Task: estimate the r²SCAN result for NiPd12Pt3 [P4/mmm, no. 123].
Answer: site moments (Ni) 1.16 μB

Task: estimate the r2SCAN+U result for MnCrO4 [Cmcm, no. 63].
Answer: site moments (Mn) 4.06 μB and site moments (Cr) 0.32 μB

Q: What does r²SCAN give for E-phase Mg3Cr2Al18?
A: The site moments (Cr) is 1.56 μB.

Q: What does r2SCAN+U give for Cs2UI4F2 [C2/m, no. 12]?
A: The site moments (U) is 1.57 μB and the site moments (F) is -0.04 μB.

Q: What does r²SCAN give for Ti2CrNiIr2Ga2 [P-4m2, no. 115]?
A: The site moments (Ti) is -0.28 μB, the site moments (Cr) is 2.32 μB, the site moments (Ni) is -0.60 μB and the site moments (Ga) is -0.04 μB.

Q: What does r²SCAN give for Y3Co2Al7 [R-3m]?
A: The site moments (Co) is 1.24 μB.

Task: estimate the r²SCAN result for La2Ni3IrP4 [P-4m2].
Answer: site moments (Ir) 0.37 μB

Q: What does r²SCAN give for MnRhAs [Pnma]?
A: The site moments (Mn) is 3.91 μB, the site moments (Rh) is -0.05 μB and the site moments (As) is -0.08 μB.
As measured, MnRhAs (hexagonal Fe2P-type, P-62m) has an ordered moment of 3.55 μB (for Mn, 6 K, neutron diffraction).

Q: What does r²SCAN give for LiBaMnH6 [P-6m2, no. 187]?
A: The site moments (Mn) is 2.31 μB and the site moments (H) is -0.03 μB.

Task: estimate the r²SCAN result for Ca2UHfN4 [P2/m].
Answer: site moments (U) 1.29 μB

Task: estimate the r2SCAN+U result for FeInNpO6 [P42nm, no. 102].
Answer: site moments (Fe) 4.01 μB and site moments (Np) 1.13 μB

Q: What does r2SCAN+U give for Na6CrCl8 [I4/mmm, no. 139]?
A: The site moments (Cr) is 3.50 μB.